Calculated properties

Compound	Space group	measured	Functional	Remark	Formation enthalpy [eV atom⁻¹]
Ge1 Mo1 Si3 W1	Amm2	-	PBEsol	-	-0.41
CsSnI₂Br perovskite	P4/mmm	-	PBEsol	-	-1.20
Si1 Sn7	P4̄3m	-	PBEsol	-	0.06
Ge2 Pd3 Pt1 Si2	Pm	-	PBEsol	doubtful: it includes the strain energy of another functional's geometry	-0.55
Ge1 S1 Sc2 Se3	Imm2	-	PET-OMAD-S (machine-learned potential)	-	-1.27
Se4 Ta1 W1	Pmmn	-	LDA	doubtful: it includes the strain energy of another functional's geometry	-0.71
anti-ThCr2Si2-type Ce₂BiO₂	-	-	PBE	-	-2.60
2H-MoTe₂	-	MoTe2 (P21/m): formation enthalpy -84 kJ/mol, or -0.2902 eV/atom (powder, 298.15 K, quoted from O'Hare and Hope)	PET-OMat-S (machine-learned potential)	doubtful: it includes the strain energy of another functional's geometry	-0.27